Calculated properties

Ti4AlN3 (P63/mmc, No. 194)
functional: r²SCAN
formation energy: -1.65 eV per atom

Fe2Pt5Ni3 (C2/m, No. 12)
functional: PBEsol
formation energy: -0.12 eV per atom

Mg2V3O8 (C2/m, No. 12)
functional: PBEsol
formation energy: -2.57 eV per atom

ScY6GaN8 (P3m1, No. 156)
functional: SevenNet-0+D3(BJ) (machine-learned potential)
formation energy: -1.54 eV per atom

MnFeCoNi (Pmmm, No. 47)
functional: MS2
remark: doubtful: it includes the strain energy of another functional's geometry
formation energy: 0.01 eV per atom

CaHfNb2O8 (I-4m2)
functional: MACE-MPA-0 (machine-learned potential)
formation energy: -2.98 eV per atom

Cs2SnCl3Br (I4mm)
functional: LDA
formation energy: -1.90 eV per atom

Pb2Cd2SnSe5 (R3m), R3m order with 12% unlike pairs
functional: PET-OMat-S (machine-learned potential)
formation energy: -0.50 eV per atom

CrAg3S4 (P-43m)
functional: MACE-MPA-0 (machine-learned potential)
formation energy: -0.20 eV per atom

Co4Fe (R-3m, No. 166)
functional: PBEsol
formation energy: 0.04 eV per atom

Mg3LaSc2 (P4/mmm, No. 123)
functional: r²SCAN
formation energy: -0.06 eV per atom

MnCoGe (P-62m)
functional: PBEsol
formation energy: -0.20 eV per atom

PtAg3Ga4 (R3, No. 146)
functional: r²SCAN
formation energy: -0.10 eV per atom

CsKMgPb (P21/m, No. 11)
functional: PBEsol+D3
remark: doubtful: it includes the strain energy of another functional's geometry
formation energy: -0.14 eV per atom

CdGe3C2 (P3m1, No. 156)
functional: PBEsol
formation energy: 0.88 eV per atom

SrSi2-type barium disilicide
functional: PET-OMat-S (machine-learned potential)
formation energy: -0.30 eV per atom
expt.: BaSi2 (Pnma): formation enthalpy = -140 kJ/mol (powder, Knudsen effusion vapour pressures)

CuBiTe (C2/c)
functional: BEEF-vdW
remark: doubtful: it includes the strain energy of another functional's geometry
formation energy: 0.01 eV per atom

NaBe4P3 (R-3m, No. 166)
functional: HSE06
remark: doubtful: it includes the strain energy of another functional's geometry
formation energy: -0.40 eV per atom

CrFeRhGe (F-43m)
functional: HSE06
remark: doubtful: the run may have ended in a false, metastable or unconverged electronic or spin state
formation energy: 0.02 eV per atom

HfTaW2Si4 (Pmmm)
functional: r²SCAN
formation energy: -0.04 eV per atom

Ba4Zn6TlCdSn8 (I-42m, No. 121)
functional: r²SCAN+SOC
remark: doubtful: it includes the strain energy of another functional's geometry
formation energy: -0.45 eV per atom

GaAlNSb (Cm, No. 8), 50% unlike-species pairs, Cm ordering
functional: r²SCAN
formation energy: -0.30 eV per atom

V2MoTiN4 (P-6m2)
functional: LDA
remark: doubtful: it includes the strain energy of another functional's geometry
formation energy: -1.46 eV per atom

UHg2 (P6/mmm, No. 191)
functional: r²SCAN
formation energy: -0.10 eV per atom
expt.: formation enthalpy = -3.9 kcal/mol, or -0.0564 eV/atom

Sr2GaSiAs (P21/m, No. 11)
functional: PBEsol
formation energy: -0.62 eV per atom

AgAu2PSe4 (I-42m, No. 121)
functional: HSE06
formation energy: -0.05 eV per atom

Sr2Ca2Sb2Se (I4/mmm, No. 139)
functional: MS1
formation energy: -1.27 eV per atom

orthorhombic SiP (Cmc21)
functional: rev-vdW-DF2
formation energy: -0.14 eV per atom
expt.: formation enthalpy = -61.9 kJ/mol (298 K)

TiMo2S2Se4 (P3m1, No. 156)
functional: vdW-DF3-opt1
formation energy: -0.91 eV per atom

ScGa (Pnma, No. 62)
functional: r²SCAN-L
formation energy: -0.63 eV per atom

PdPt3Sn8 (Pm-3m)
functional: TM
formation energy: -0.48 eV per atom

MgSc2Ni (P4/mmm)
functional: HSE06
remark: doubtful: it includes the strain energy of another functional's geometry
formation energy: -0.31 eV per atom